Calculated properties

1. rhombohedral Sb2Te3, -0.8% uniaxial deformation along [1-100]: MACE-MPA-0+D3(BJ) (machine-learned potential) strain energy per atom 0.222 meV per atom, longitudinal stress in uniaxial tension (+) or compression (−) -0.284 GPa
2. Mg2SrCs2S4 in #12, +1.6% biaxial strain parallel to (001), zero out-of-plane strain: r2SCAN strain energy per atom 3.290 meV per atom, mean biaxial stress (tension positive) 1.065 GPa
3. Al2GaIn5O12 in #1, (100) plane strained biaxially by +3%: r2SCAN (remark: without LO-TO splitting) highest-frequency Γ mode without LO–TO splitting 709 cm^-1
4. Sc4HgAs4S in #160: r2SCAN+D3(BJ) mean atomic volume 27.5 Å³ per atom
5. V5Ni in P2/m, +1.5% biaxial strain in the (001) plane: PET-OMat-S (machine-learned potential) (remark: without LO-TO splitting) highest-frequency Γ mode without LO–TO splitting 283 cm^-1
6. PbCdAs2 in #115: vdW-DF2 electronic DOS in a window of about ±0.2 eV centered on the Fermi energy 0.272 states/eV per atom, average Fermi velocity 3.753 10⁵ m/s, G_VRH 13.01 GPa, Young's modulus (Voigt–Reuss–Hill average) 34.52 GPa, elastic stiffness constant C11 52.35 GPa, elastic stiffness constant C12 20.35 GPa
7. half-Heusler SnIrNb, (001) plane strained biaxially by +1.6%: r2SCAN strain energy per atom 8.712 meV per atom, mean biaxial stress (tension positive) 4.479 GPa
8. Pb4Mg3S7 in #166, +0.75% uniaxial deformation along [0001]: PET-MAD-S 1.6 (machine-learned potential) (remark: without LO-TO splitting) highest-frequency Γ mode without LO–TO splitting 330 cm^-1
9. ordered ZnS0.5Se0.5 in #122, (110) plane strained biaxially by +0.5%: HSE06 lattice constant a 5.567 Å, unit-cell edge length c 11.17 Å, theoretical density 4.639 g/cc, mean nearest-neighbor separation 2.387 Å, shortest center-to-vertex distance in the Zn coordination polyhedron 2.361 Å, longest Zn–X distance (X = first-shell neighbor) 2.469 Å
10. Ta2V2CN in Pm: SCAN electronic DOS in a window of about ±0.2 eV centered on the Fermi energy 0.512 states/eV per atom
11. hcp Al in #194, -1.6% uniaxial deformation along [0001]: LDA mean atomic volume 15.8 Å³ per atom; vs expt.: unstrained Al (Fm-3m): volume 16.41 Å³/atom (diffraction)
12. Ba5SeS3Te in #8: rev-vdW-DF2 (remark: doubtful) harmonic mean of the directional hole effective masses 0.554 mₑ
13. GaSrBa in #216: HSE06 calculated E_gap 0.00 eV
14. NaYS2 in #10: r2SCAN ε(0) 12.2
15. Ti2ZrYP2 in #107, keeping the ScZrTi2P2 lattice: PET-OMat-S (machine-learned potential) minimum optical phonon frequency ω_min at the Γ point (imaginary modes negative) 152.7 cm^-1
16. Y2AsTe in #160, keeping the Sc2AsTe lattice: PBEsol room-temperature resistivity 26.7 μΩ·cm